At the HSE06@PBE level, Si5GeN8 (Pm, no. 6) shows a calculated minimum vertical band gap of 5.786 eV.
According to SevenNet-l3i5 (machine-learned potential), TaPV2O10 (P4) has an arithmetic mean of the Voigt and Reuss shear moduli of 20.49 GPa, an E_Hill of 49.23 GPa, a ν (Hill average) of 0.201, a longitudinal wave speed cL in a polycrystal of 3.566 km s⁻¹, a shear sound speed (polycrystalline) of 2.181 km s⁻¹ and a Debye characteristic temperature from elastic data of 304.6 K.
According to PBEsol, C7Si3 (R3m, no. 160) has an E_form of 0.35 eV/atom.
In experiments on unstrained ZnS (P63mc), the volume is 19.81 Å³/atom (diffraction). According to PET-OMat-S (machine-learned potential), wurtzite ZnS (P63mc) (-1% biaxial strain in the (0001) plane) has a volume per atom of 19.9 Å^3/atom.
According to PBE, CdZn3S2Se2 (P3m1, no. 156) ((0001) plane strained biaxially by -2.4%) (remark: doubtful) has a static εr of 10.5.
At the MACE-MPA-0 (machine-learned potential) level, Zr5C2N3 (R-3m, no. 166) shows an arithmetic mean of the Voigt and Reuss shear moduli of 167.7 GPa, an E_Hill of 413.6 GPa, an elastic modulus C11 of 478.7 GPa, an elastic modulus C12 of 148.2 GPa, an elastic modulus C13 of 153.6 GPa and an elastic modulus C33 of 454.7 GPa.
At the r²SCAN level, Ni4Sb3S5 (R3, no. 146) (constrained to the Ni4As3S5 lattice) shows an average nearest-neighbor distance of 2.293 Å and a mean Sb-site bond distance (CN = 4) of 2.463 Å.
At the LDA level, lithium calcium titanium hydride (LiCaTiH6) (F-43m, no. 216) (constrained to the LiSrTiH6 lattice) shows a magnetization M of 0.11 Bohr magnetons per atom.
According to Stillinger-Weber (force field), cadmium zinc sulfide (Cd3Zn5S8) (P3m1, no. 156) has an elastic modulus C44 of 27.91 GPa, a ν (Hill average) of 0.312, a longitudinal wave speed cL in a polycrystal of 5.389 km s⁻¹, a shear sound speed (polycrystalline) of 2.814 km s⁻¹ and a Debye characteristic temperature from elastic data of 336.9 K.
In experiments on Al2SiO5 (P-1), the volume is 9.19 Å³/atom (diffraction). At the r²SCAN level, Al2SiO5 (C2/c, no. 15) shows a volume per atom of 8.4 Å^3/atom.
At the PBE level, Zn4SnGeSi2N8 (P1, no. 1) ((001) plane strained biaxially by -3%) shows a strain energy per atom of 22.21 meV/atom and an average in-plane stress (tensile positive) of -10.13 GPa.
According to MACE-MPA-0 (machine-learned potential), potassium tantalum oxide (K3TaO8) (I-42m, no. 121) has a volume per atom of 16.5 Å^3/atom.
According to PBEsol, ScPb2SbO6 (Fm-3m) (+3% biaxial strain in the (001) plane) has a volume per atom of 13.8 Å^3/atom.
At the PBEsol level, scheelite SrWO4 (I4_1/a, no. 88) shows a volume per atom of 14.5 Å^3/atom.
At the PET-OMat-S (machine-learned potential) level, gallium niobium carbide (GaNbC2) (P6_3mc, no. 186) (constrained to the GaVC2 lattice) shows a lowest q = 0 optical phonon frequency ν_opt (minus sign if imaginary) of 53.35 cm^-1.
According to PBE+D3(BJ), aluminum titanium oxide (AlTiO3) (P3m1, no. 156) (remark: doubtful) has a density of states within about 0.2 eV of the Fermi energy of 0.220 states/eV per atom and a spin polarisation in the vicinity of the Fermi level of 91.19 %.
According to PET-OMat-S (machine-learned potential), BaPbHfZrO6 (Pmmm, no. 47) ((001) plane strained biaxially by +1.5%) has a strain energy per atom of 5.939 meV/atom and an average in-plane stress (tensile positive) of 4.202 GPa.
When LiFePO4 (olivine, Pnma) is measured, the ordered moment is 3.93 μB (single crystal, for Fe, 10 K, single-crystal neutron diffraction). According to PBE+D2, LiFePO4 (Fdd2) has a maximum site-projected spin moment of 3.295 Bohr magnetons.
At the PBE+D3(BJ) level, WReTe4 (Pm) shows an a-axis lattice constant of 6.250 Å, a unit cell dimension b of 3.424 Å, a unit-cell edge length c of 13.74 Å, a theoretical density of 9.943 g/cm3, an average nearest-neighbor distance of 2.698 Å and a conventional unit-cell parameter β of 90.12 degrees.
At the PBE+D3(BJ) level, Ga2TeSe (R3m, no. 160) (+2% biaxial (0001) strain at constant perpendicular cell length) shows a strain energy per atom of 6.002 meV/atom and an average in-plane stress (tensile positive) of 1.810 GPa.
According to optB88-vdW, niobium ruthenium iridium oxide (NbRu2IrO8) (Imm2, no. 44) (under 2.5 GPa) has a density of states within about 0.4 eV of the Fermi energy of 0.475 states/eV per atom.
At the WC level, rhombohedral AlF3 (under 8 GPa) shows a me* of 0.54 m₀.
According to PBE, α-Ti (P63/mmc) (+1.5% uniaxial strain along [0001]) (remark: without LO-TO splitting) has a highest phonon wavenumber at q = 0 (without LO–TO splitting) of 171 cm^-1.
At the vdW-DF level, the Ag-Pd-Sn compound Ag5PdSn2 (Pmm2, no. 25) shows a volume per atom of 20.4 Å^3/atom.